Computed values

AlYO3 (C2/m) was studied in WC, where its theoretical E_g equals 3.88 eV.
the (11-20) ZrTiAs2 surface (P63mc) (5.5 Å thick film) was studied in HSE06, where its theoretical E_g equals 0.00 eV.
The (110) surface of Sc2HfIn3 (P4/mmm) (8.9 Å film) was studied in HSE06, where its theoretical E_g equals 0.00 eV.
The (100) surface of ZnSiO3 (Pnma) (9.8 Å film) was studied in HISS, where its theoretical E_g equals 5.29 eV.
Within r2SCAN, Zr2Nb2Pd (I4/mmm) is found to have a theoretical E_g of 0.00 eV.
Within PBEsol, PbS2 (Pnnm) is found to have a theoretical E_g of 0.47 eV.
Within PBEsol, Co3Ni5 (Cmmm) is found to have a theoretical E_g of 0.00 eV.
the (10-10) AlGeO3 surface (P-31m) (4.2 Å thick film) was studied in r2SCAN, where its theoretical E_g equals 3.50 eV.
CaTiPbO5 (P-1) was studied in M08-HX, where its theoretical E_g equals 5.69 eV.
Within HISS, the (11-20) surface of Au2InSn (R3m) (5.9 Å film) is found to have a theoretical E_g of 0.00 eV.
Within r²SCAN+rVV10, FeRhPdZn (F-43m) is found to have a theoretical E_g of 0.00 eV.
Within WC, a (001)-oriented film of BaMgS2 (thickness t ≈ 9 Å (ordered-cell indices), Sr substitution at the outermost Ba sites) is found to have a theoretical E_g of 2.44 eV.
Within GW (G0W0 from PBEsol), β-PbO is found to have a theoretical E_g of 2.60 eV. Measurements on PbO (Pbcm) find a band gap of 2.8 eV (massicot).
Within PBEsol, the (100) GaAl2PSb2 surface (Imm2) (4.2 Å thick film) is found to have a theoretical E_g of 1.52 eV.
the (100) LaCoGeN surface (P4/nmm) (9.6 Å thick film) was studied in HSE06, where its theoretical E_g equals 0.00 eV.
the (010) Cd3S2Se surface (Cc) (7.3 Å thick film) was studied in HSEsol, where its theoretical E_g equals 2.37 eV.
the (110) LaIr2Al3 surface (Cmcm) (12.3 Å thick film) was studied in HSE06, where its theoretical E_g equals 0.00 eV.
The (100) surface of SnGe3 (C2) (4.2 Å film, hydrogen-capped) was studied in HISS, where its theoretical E_g equals 2.65 eV.
Within HSE06, the (11-20) Pb2CdSn2S5 surface (R-3m) (6.1 Å thick film) is found to have a theoretical E_g of 0.35 eV.
Within HSE06, the (100) MgZn2SSe2 surface (I-4m2) (7.9 Å thick film) is found to have a theoretical E_g of 3.27 eV.
Within r²SCAN+rVV10, the (001) Ti3Ga2N surface (P4132) (10.2 Å thick film) is found to have a theoretical E_g of 0.00 eV.
the (10-10) BaLa2Se3 surface (P-3m1) (15.0 Å thick film) was studied in r2SCAN, where its theoretical E_g equals 0.00 eV.
the (11-20) Hg3ZnTe4 surface (R3m) (6.8 Å thick film) was studied in N12, where its theoretical E_g equals 0.98 eV.
Within r2SCAN, LaRuZn (P-62m) is found to have a theoretical E_g of 0.00 eV.
Within PBEsol, AgF (P63/mmc) is found to have a theoretical E_g of 0.00 eV. As measured, AgF (Fm-3m) has a band gap of 2.8 eV (4.8 K).
Within OFR2, LaScP2 (R-3m) is found to have a theoretical E_g of 0.00 eV.
Within HSE06, the (001) surface of ZrO2 (C2/m) (13.0 Å film) is found to have a theoretical E_g of 5.73 eV. Measurements on bulk ZrO2 (phase not stated) find a band gap of 5.6 eV (nominal reported gap).
An atomically thin sheet of SnZnSSe (P3m1) (layer count 1) was studied in HISS, where its theoretical E_g equals 2.55 eV.
Within LDA, Ni2Ga2Al (P-3m1) is found to have a theoretical E_g of 0.00 eV.
CdAl4SbAsP2Se (Pm) was studied in HSE06, where its theoretical E_g equals 1.40 eV.
Within HSE06+D3(BJ), Mo3WSe8 (Imm2) is found to have a theoretical E_g of 1.38 eV.
CuRhAl3 (P3m1) was studied in HSE12s, where its theoretical E_g equals 0.00 eV.